First-principles data

In4NPAs2 (P-42m, #111) / PET-MAD-S 1.6 (machine-learned potential) / compression modulus 72 GPa
Mg3Hf4Zr2 (P-1) / PET-OMAD-S (machine-learned potential) / compression modulus 66 GPa
Th3P4-type Ti3N4 (I-43d, #220) / PBEsol / compression modulus 254 GPa [experiment: bulk modulus = 290 GPa (X-ray P-V equation of state in a diamond anvil cell)]
Be2CuInS4 (I-42m) / PBEsol / compression modulus 87 GPa
CdAl2O4 (Pnma, #62) / PBEsol / compression modulus 208 GPa
Ag7Cu (Fmmm, #69) / PET-OMAD-S (machine-learned potential) / compression modulus 116 GPa
AgRhS2 (R-3m, #166) / HISS / compression modulus 103 GPa
SrPtSi3 (I4mm, #107) / r2SCAN / compression modulus 107 GPa